{"compound": "Ag2Ca3(100) slab", "space_group": "P4/mbm", "system": "4.0 Å thin film", "method": "HSE12s+SOC", "remark": "doubtful", "density of states N(E) averaged over approximately EF ± 0.2 eV [states/eV per atom]": 0.748}
{"compound": "Cu2SiSe4", "space_group": "I-42m", "system": "(101) surface, 9.5 Å film", "method": "hybrid DFT (HSE06)", "density of states N(E) averaged over approximately EF ± 0.2 eV [states/eV per atom]": 0.405}
{"compound": "CrSbS3 (chromium antimony trisulfide)", "space_group": "Pnma", "method": "DFT (PBEsol)", "largest atomic spin magnetic moment [Bohr magnetons]": 2.712, "observed": "ordered moment 2.37 μB (for Cr, neutron powder diffraction)"}
{"compound": "CdCa2As2", "space_group": "Cmc21", "method": "DFT (r2SCAN)", "heat of formation [eV atom⁻¹]": -1.12}
{"compound": "HfSi2C3", "space_group": "P3m1", "system": "Al substitutional on Si (Al_{Si}) (site 4 of 4), Al doping level: 6.25%", "method": "DFT (LDA)", "remark": "doubtful: the moment doesn't fit the electron count, so bands are partly filled on this k-mesh", "computed widest gap in the density of states around EF [eV]": 0.721, "computed occupied-unoccupied gap [eV]": 0.000}
{"compound": "InBi", "space_group": "P4/nmm", "system": "P substituting for Bi, 1 in 16", "method": "DFT (LDA)", "remark": "doubtful: it includes the strain energy of another functional's geometry", "energy of substitution [eV]": 0.46}
{"compound": "AgPt9Ta2", "space_group": "P4/mmm", "system": "neutral Ta-site vacancy (V_{Ta}), supercell size: 24 atoms, reference: pure elements", "method": "hybrid DFT (HSE06)", "remark": "doubtful: it includes the strain energy of another functional's geometry", "formation enthalpy [eV]": 4.58}
{"compound": "Cd4Mg3S6Se", "space_group": "Cm", "system": "neutral Cd-on-Mg antisite defect (Cd_{Mg}) (site 2 of 3), supercell size: 28 atoms", "method": "hybrid DFT (HSE06)", "computed widest gap in the density of states around EF [eV]": 2.502, "computed occupied-unoccupied gap [eV]": 2.502}
{"compound": "CuAgIn2Sb2S8", "space_group": "Imm2", "method": "BEEF-vdW", "density of states N(E) averaged over approximately EF ± 0.4 eV [states/eV per atom]": 0.337, "alloy formation enthalpy from the Imma parent compounds AgInSbS4 and CuInSbS4 [meV/atom]": 4.493}
{"compound": "NiRe2O8", "space_group": "P-3m1", "system": "Tc substituting for Re, 1 in 6", "method": "PBEsol+DMFT", "largest long-lived d-shell local moment in the paramagnetic state [Bohr magnetons]": 1.806, "largest equal-time local magnetic moment of any d shell [Bohr magnetons]": 1.873}
{"compound": "Zn6Pt3Ba2", "space_group": "P31m", "system": "neutral H at an interstitial site (H_{i}), supercell size: 33 atoms, reference: pure elements", "method": "DFT (LDA)", "remark": "doubtful: it includes the strain energy of another functional's geometry", "formation enthalpy [eV]": -0.83}
{"compound": "La2Sr", "space_group": "P-3m1", "method": "OFR2", "computed band gap [eV]": 0.00}